Computed values

monoclinic Mn2ZnBaF8 (P2/m) by r2SCAN+U => mean atomic volume 14.5 Å³ per atom
Sc3IrC4 (Immm) by r2SCAN => reflectance at a wavelength of 450 nm 43 %, reflectance at a wavelength of 550 nm 41 %, reflectance at a wavelength of 633 nm 37 %, reflectance at a wavelength of 650 nm 37 %
Ca4AuIn (C2/c) by r2SCAN => reflectance at a wavelength of 450 nm 58 %, reflectance at a wavelength of 550 nm 66 %, reflectance at a wavelength of 633 nm 69 %, reflectance at a wavelength of 650 nm 69 %
CsMgScBr6 (P312) by r2SCAN+rVV10 => mean atomic volume 36.6 Å³ per atom
tetragonal AlMg2AgS4 (I-42m) by HSE06 => calculated bandgap energy 3.54 eV
C17H16N2O4 (P-1) by r2SCAN + SOC => SOC-induced valence-band spin splitting 0.00 meV, α (VB spin splitting) 0.00 eV Å, spin splitting of the conduction band 0.00 meV, spin-splitting parameter α of the conduction band 0.00 eV Å
La3Ge5 (Fdd2) by r2SCAN => C44 41.3 GPa, C55 39.7 GPa, C66 30.7 GPa
monoclinic C8H10Cl2MnN4O2 (C2/c) by r2SCAN+rVV10 => calculated bandgap energy 1.39 eV
Ca2AuZn4Ge3 (P-4m2) by r2SCAN => V_zz(Ca) -1.06 ×10²¹ V/m², Ca quadrupolar asymmetry parameter η_Q 0.69, Ca quadrupolar coupling constant C_Q (absolute value) 1.04 MHz, highest zero-field quadrupole resonance frequency of the Ca nuclei 0.212 MHz
monoclinic YSr5S6 (C2/m) by r2SCAN+rVV10 => width of the hyperbolic region 0.00 eV, ⟨ε_2^inter⟩ (800–2500 nm) 0.29
BaHgGa2Cl8 (R-3) by r2SCAN+rVV10 shifted to the HSE06 gap => ordinary index n_o at 589 nm (E ⊥ c) 1.81, refractive index n in the crystallographic c direction at λ = 589 nm 1.83
rhombohedral Cu6Ni (R-3m) by r2SCAN => closest Cu–Cu contact distance 2.43 Å, d_NN(Ni–Cu) 2.44 Å
RbKPdSe2 (Imm2) by r2SCAN+rVV10 => rubidium 4p occupation number per atom 6.0, mean energy of the filled rubidium 4p states measured from the valence band edge -10.94 eV, potassium 3p occupation number per atom 6.0, mean energy of the filled potassium 3p states measured from the valence band edge -14.01 eV, palladium 4d occupation number per atom 9.0, mean energy of the filled palladium 4d states measured from the valence band edge -2.22 eV
hexagonal Ga3Dy (P63/mmc) by r2SCAN => mean atomic volume 18.9 Å³ per atom; vs lab value: Ga3Dy (Pm-3m): volume = 19.48 Å³/atom (diffraction)
orthorhombic GaMg5La6 (Cmmm) by r2SCAN => mean atomic volume 30.6 Å³ per atom
tetragonal MoTi2Hf (P4/mmm) by r2SCAN => ΔE_f 0.00 eV atom⁻¹